DFT results

rock-salt ZrN, (001) in-plane biaxial strain of -1.5% / SCAN / cell volume per atom 11.8 Å³/atom [measured: unstrained ZrN (Fm-3m): volume 11.99 Å³/atom (diffraction)]